Computed values

Mg3Sc2Co2 in C2/m, no. 12, -2.4% [001] uniaxial strain
functional: PET-OMat-S (machine-learned potential)
volume: 18.6 Å³ per atom

CsNa2P in Pmmn, no. 59
functional: DFT (r2SCAN)
volume: 31.8 Å³ per atom

C6H11NO2 in P-1, no. 2
functional: PET-MAD-S 1.6+D3(BJ) (machine-learned potential)
volume: 7.6 Å³ per atom
observed: volume 8.07 Å³/atom (293 K, diffraction)

Cd3S2Se in R3m, no. 160
functional: N12
volume: 26.0 Å³ per atom